Calculated properties

Q: What does r2SCAN+rVV10 give for orthorhombic perovskite InYO₃?
A: The volume per atom is 12.8 Å³/atom.
When InYO3 (P63cm) is measured, the volume is 13.86 Å³/atom (diffraction).

Q: What does PBEsol give for Co at the Cu position (site 1 of 2) in luzonite Cu₃AsS₄ (1 in 15)?
A: The energy of substitution is 0.17 eV.

Q: What does PBEsol give for ZnY₃N (Cmcm, No. 63)?
A: The ΘD (elastic) is 331.3 K.

Q: What does PET-MAD-S 1.6+D3(BJ) (machine-learned potential) give for GaIn₅As₂Sb₄ (C2, No. 5)?
A: The wavenumber of the lowest-lying optical phonon at the Brillouin zone centre (negative if imaginary) is 44.03 cm^-1.

Q: What does r2SCAN give for a neutral Au vacancy (next to 4 Al and 8 Pd) in Pd4Au3Al (I4/mmm) (32-atom cell)?
A: The electronic density of states near the Fermi level (within about 0.4 eV) is 0.335 states/eV per atom.

Q: What does r2SCAN give for the (10-10) facet of Pd₆Ge₂Sb (P-62m, No. 189) (18.5 Å film)?
A: The ⟨dNN⟩ is 2.533 Å, the film thickness (nucleus to nucleus) is 16.42 Å and the shortest interatomic distance d_min is 2.430 Å.

Task: estimate the r2SCAN+SOC result for the neutral Zn self-interstitial in ZnY₆Se₅ (C2/m, No. 12) (36-atom cell).
Answer: electronic density of states near the Fermi level (within about 0.4 eV) 0.368 states/eV per atom

Q: What does r2SCAN give for a neutral vacancy on the Pd sublattice in PdIrMg₄Ge₂ (P-6m2, No. 187) (32-atom cell, from the pure elements)?
A: The formation enthalpy is 2.79 eV.

Q: What does r2SCAN give for Bi at the Ca position in CrCaF₆ (R-3, No. 148) (1 in 4) (remark: doubtful)?
A: The energy of substitution is 4.08 eV.

Task: estimate the MS-PBEl result for YC₂ (Fmmm, No. 69).
Answer: electronic density of states near the Fermi level (within about 0.4 eV) 0.258 states/eV per atom

Q: What does r2SCAN give for a neutral vacancy on the Co sublattice (16-fold site) in Co₅Hf (F-43m, No. 216) (24-atom cell)?
A: The average displacement of first-nearest-neighbor atoms away from the defect site is 0.013 Å and the largest atomic shift in the host crystal is 0.032 Å.

Task: estimate the r2SCAN+rVV10 result for Ba2LaNbO6 (C2/m).
Answer: calculated largest spacing between adjacent energy levels near the Fermi level 3.620 eV and calculated energy of the lowest unoccupied state relative to the highest occupied state 3.620 eV

Q: What does HSE06 give for La substituting for Ca in Sr2CaTaO6 (P21/c) (1 in 4)?
A: The energy of substitution is -4.21 eV.

Q: What does PBEsol+DMFT give for CuNi₂Ru₃ (C2, No. 5)?
A: The largest long-lived d-shell local moment in the paramagnetic state is 0.299 μB, the maximum instantaneous local moment of a d shell is 1.584 μB and the ratio of the quasiparticle effective mass to the band mass is 1.438.

Q: What does PBEsol give for the (11-20) facet of Nb₂CN (P6₃/mmc, No. 194) (4.7 Å film)?
A: The calculated energy band gap is 0.00 eV.

Task: estimate the r2SCAN result for the (100) surface of ZrTi3N4 (I4/mmm) (6.5 Å film).
Answer: surface formation energy 1.41 J m⁻²